Calculated properties

I6Pb2Sn (space group #166); r2SCAN+rVV10; cell volume per atom: 42.0 Å3/atom
C18H10Te4 (space group #2); vdW-DF3-opt2; cell volume per atom: 12.6 Å3/atom
MgCd3Zn2S6 (space group P3m1), -1% biaxial strain in the (11-20) plane; hybrid DFT (HSE06); cell volume per atom: 22.9 Å3/atom
HfVSb (space group I4/mmm); DFT (r2SCAN); cell volume per atom: 19.2 Å3/atom
ordered Mg0.25Zn0.75O (space group #6); PET-OMat-S (machine-learned potential); cell volume per atom: 12.4 Å3/atom
BiIn3O7 (space group #63); SevenNet-0 (machine-learned potential); cell volume per atom: 13.4 Å3/atom
Ni6TaV2Zn3 (space group #65); HISS+SOC; cell volume per atom: 11.9 Å3/atom
N6S2TeZr6 (space group #162); hybrid DFT (HSE06); cell volume per atom: 15.2 Å3/atom
STeW (space group #156); rev-vdW-DF2; cell volume per atom: 21.6 Å3/atom
Li2PtY3 (space group #164); SevenNet-0 (machine-learned potential); cell volume per atom: 23.2 Å3/atom
Au2Ta (space group #71); DFT (PBEsol); cell volume per atom: 16.8 Å3/atom
AlF8Nb (space group #38); HSE06+D3 (remark: doubtful: two programs disagree under rev-vdW-DF2); cell volume per atom: 14.0 Å3/atom
CuPt7 (space group #225), [111] axis strained uniaxially by -2%; MEAM (force field); cell volume per atom: 14.7 Å3/atom; vs measured: unstrained CuPt7 (Fm-3m): volume 14.77 Å³/atom (diffraction)
Cd5OS4 (space group I-4m2); DFT (PBEsol); cell volume per atom: 22.8 Å3/atom
CuGeSe4Sn2 (space group #6); rVV10; cell volume per atom: 26.1 Å3/atom
HgSSn (space group #63), 0.5 GPa; r2SCAN+rVV10; cell volume per atom: 26.0 Å3/atom
AgCd2GaS2Se2 (space group #8); hybrid DFT (HSE06); cell volume per atom: 25.4 Å3/atom
GeMg2N4Zr (space group #10); DFT (PBEsol); cell volume per atom: 10.5 Å3/atom
S2Ti (space group #12); hybrid DFT (HSE06); cell volume per atom: 21.8 Å3/atom; vs measured: S2Ti (P-3m1): volume 18.96 Å³/atom (diffraction)
Co2NiPd6 (space group #69); DFT (r2SCAN); cell volume per atom: 13.8 Å3/atom
CoGeMn (space group #194), [11-20] axis strained uniaxially by -2.25%; hybrid DFT (HSE06) (remark: doubtful); cell volume per atom: 13.1 Å3/atom
NbO6ScSr2 (space group #87); optPBE-vdW; cell volume per atom: 13.4 Å3/atom
AgF2H (space group R-3m), at 4 GPa; WC; cell volume per atom: 11.0 Å3/atom
CS2 (space group #167); HSE06+D3; cell volume per atom: 30.3 Å3/atom